DFT results

Calculations on orthorhombic Cu3Ni3Sn2 (Fmmm, orthorhombic) with DFT (PBEsol) yield a DOS within ~0.4 eV of EF of 0.523 states/eV per atom, a GH of 54.32 GPa, an E_Hill of 146.6 GPa, a max. Γ phonon freq. (computed cell) of 252.0 cm^-1, a Hill-averaged Poisson ratio of 0.350 and a speed of sound (longitudinal, polycrystalline) of 4.942 km/s. With DFT-LDA, we obtain for orthorhombic ordered MgS0.25Te0.75 (Pmn21, orthorhombic) a me* of 0.19 m0. With GW (G₀W₀@r2SCAN), we obtain for hexagonal diamond elemental silicon (P63/mmc, hexagonal) (-1.5% biaxial strain in the (10-10) plane) a computed band gap of 0.76 eV. Experiment gives unstrained Si (4-layer polytype, P63/mmc) a band gap of 1.2 eV (optical transmission). With r2SCAN meta-GGA, we obtain for orthorhombic Al2BAs3 (Imm2, orthorhombic) (+1% biaxial strain in the (100) plane) a computed band gap of 1.06 eV. Calculations on MgCdZnS3 (Cm) with r2SCAN meta-GGA yield an atomic volume of 22.4 Å³/atom. Calculations on cubic NbIrCuAl (F-43m, cubic) with DFT-LDA (remark: without LO-TO splitting) yield a maximum zone-center phonon frequency (no LO-TO splitting) of 288 cm^-1. Calculations on orthorhombic Al3P2Sb (Imm2, orthorhombic) with PET-OMAD-S (machine-learned potential) yield a θD^el of 395.5 K. Calculations on Al2InP3 (P6322) (-3.6% biaxial strain in the (10-10) plane, other dimensions held) with GFN1-xTB (tight binding) yield an energy difference ΔE with respect to the unstrained lattice of 31.46 meV atom⁻¹ and a mean in-plane stress (negative in compression) of -8.445 GPa. With MACE-MPA-0 (machine-learned potential), we obtain for monoclinic CdInGaSe2Te2 (C2, monoclinic) (+1.2% uniaxial strain along [001]) an atomic volume of 32.6 Å³/atom. Calculations on tetragonal Sr2Si3Al5 (P-4m2, tetragonal) (on the lattice of Sr2Ga3Al5) with WC yield a computed band gap of 0.00 eV. With HISS+SOC, we obtain for monoclinic Cu2Te2S (C2/m, monoclinic) a DOS within ~0.2 eV of EF of 0.264 states/eV per atom. Calculations on monoclinic sodium carbodiimide (C2/m, monoclinic) with r2SCAN meta-GGA yield an atomic volume of 12.7 Å³/atom. Calculations on orthorhombic ordered Sr1.5Ca0.5SO (Cmmm, orthorhombic) with MACE-MPA-0+D3(BJ) (machine-learned potential) yield a GH of 43.56 GPa, an E_Hill of 107.0 GPa, a max. Γ phonon freq. (computed cell) of 319.2 cm^-1, a Hill-averaged Poisson ratio of 0.228, a speed of sound (longitudinal, polycrystalline) of 5.670 km/s and a shear sound speed (polycrystalline) of 3.365 km/s. With PET-OMat-S (machine-learned potential), we obtain for trigonal MgCdSnS3 (P3m1, trigonal) (+1% biaxial strain in the (11-20) plane, other dimensions held) (remark: without LO-TO splitting) a maximum zone-center phonon frequency (no LO-TO splitting) of 272 cm^-1. Calculations on MgAgZn4Al6 (C2/m) with HSE06 hybrid DFT yield an atomic volume of 16.6 Å³/atom. Calculations on Lu3AuO6 (P-1) with WC yield a me* of 1.51 m0. Calculations on hexagonal LiCdSb (P63mc, hexagonal) with r2SCAN meta-GGA yield an atomic volume of 24.5 Å³/atom. With TASK, we obtain for In2SeS (Cm) (+1% uniaxial strain along [010]) a computed band gap of 1.98 eV. With MACE-MPA-0 (machine-learned potential), we obtain for orthorhombic ordered Sn1.5Ge0.5C (Imm2, orthorhombic) a θD^el of 290.3 K. With BEEF-vdW, we obtain for monoclinic Sr2CrNbO6 (C2/m, monoclinic) (remark: not the ground state) a largest single-site spin moment (m_max) of 2.673 μ_B. With HSE06 hybrid DFT, we obtain for KYSTe (R3m) a lowest ω_opt(Γ) (< 0 if imaginary) of 94.31 cm^-1. With DFT (PBEsol), we obtain for triclinic CsSeO4 (P-1, triclinic) (remark: without LO-TO splitting) a maximum zone-center phonon frequency (no LO-TO splitting) of 927 cm^-1. With DFT-LDA, we obtain for NbCd3 (Pm-3m) (on the lattice of NbIr3) a DOS within ~0.2 eV of EF of 0.292 states/eV per atom and a mean carrier speed at the Fermi energy of 6.162 10⁵ m/s. Calculations on tetragonal scheelite bismuth vanadium tetraoxide (I41/a, tetragonal) (-1% uniaxial strain along [001]) with DFT-LDA yield an energy difference ΔE with respect to the unstrained lattice of 0.490 meV atom⁻¹ and a uniaxial stress σ (positive in tension) of -1.284 GPa. Calculations on Hf2Cr3Mn (R-3m) (+1.2% uniaxial strain along [11-20]) with r2SCAN+rVV10 yield an atomic volume of 14.3 Å³/atom. Calculations on orthorhombic Zr4NiCu (Cmmm, orthorhombic) (on the lattice of Zr4PdCu) with r2SCAN meta-GGA yield a DOS within ~0.2 eV of EF of 0.809 states/eV per atom. With r2SCAN meta-GGA, we obtain for triclinic ordered CuAlSTe0.5Se0.5 (P1, triclinic) an atomic volume of 21.2 Å³/atom. With HSE06 hybrid DFT, we obtain for AuAg4 (Immm) (remark: without LO-TO splitting) a maximum zone-center phonon frequency (no LO-TO splitting) of 146 cm^-1. Calculations on trigonal BaMn2Bi2 (P-3m1, trigonal) with SevenNet-0 (machine-learned potential) (remark: not the ground state) yield an atomic volume of 32.5 Å³/atom. With SCAN+rVV10, we obtain for monoclinic Ag10InSn (C2/m, monoclinic) an atomic volume of 17.7 Å³/atom. Calculations on rhombohedral IrPt3Rh4 (R-3m, rhombohedral) with MACE-MPA-0 (machine-learned potential) yield a formation energy per atom of 0.02 eV/atom. With M06-2X, we obtain for Ba2AgCuTe2F2 (P-4m2) (at 1 GPa) a computed band gap of 5.13 eV.